DFT results

w-AlN, under uniaxial strain of -2.25% in the [11-20] direction, other dimensions fixed by DFT-HSE06 => computed band gap Eg 5.81 eV; vs observed: unstrained AlN (2H, P63mc): band gap = 6.2 eV (300 K)
WIrGe2 (space group Fm-3m) by DFT-PBEsol => elastic stiffness constant C44 48.41 GPa, isotropically averaged Drude plasma energy 5.636 eV, direction-averaged ρλ 9.579 10⁻¹⁶ Ω m², νH 0.364, vL (polycrystal) 4.648 km s⁻¹, aggregate shear-wave velocity VS 2.146 km s⁻¹
Li2S (space group Fm-3m), on the lattice of Li2Se by HSE06@PBE => computed band gap Eg 4.36 eV
tetragonal ZrH2 by PET-OMAD-S (machine-learned potential) => cell volume per atom 8.9 Å³ per atom; vs observed: volume = 9.13 Å³/atom (diffraction)
Sc2AlN3 (space group I4/mmm, tetragonal), +1.5% axial strain in the [001] direction by revPBE => electron band mass 0.23 mₑ
chalcopyrite CuGaSe2 by DFT-PBEsol (remark: without LO-TO splitting) => top zone-centre optical mode 243 cm⁻¹; vs observed: highest zone-centre phonon = 257 cm⁻¹ (polarised infrared reflectivity)
c-BAs by DFT-PBEsol (remark: without LO-TO splitting) => top zone-centre optical mode 691 cm⁻¹; vs observed: highest zone-centre phonon = 697.7 cm⁻¹ (zinc blende, single crystal, Raman spectroscopy)
B3 BeS, under uniaxial strain of +1% in the [110] direction, other dimensions fixed by DFT (LDA) => strain energy per atom 0.871 meV per atom, tension-positive uniaxial stress 2.003 GPa
Pb4Te3S (space group Pm-3m, cubic) by DFT-PBEsol => shear modulus (VRH average) 27.75 GPa, isotropic Young's modulus in the Voigt–Reuss–Hill (VRH) scheme 69.86 GPa, νH 0.259, vL (polycrystal) 3.228 km s⁻¹, aggregate shear-wave velocity VS 1.842 km s⁻¹, elastic-constant Debye temperature TD 192.8 K
CaPd2Ge2 (space group I4/mmm, tetragonal) by DFT-r2SCAN => DOS near EF (about ±0.2 eV) 0.500 states/eV per atom
fluorite-type LaH2 (space group Fm-3m) by DFT (LDA) => cell volume per atom 14.3 Å³ per atom; vs observed: volume = 15.00 Å³/atom (diffraction)
Ti2VC3 (space group I4/mmm, tetragonal) by DFT-r2SCAN => E_f -0.89 eV/atom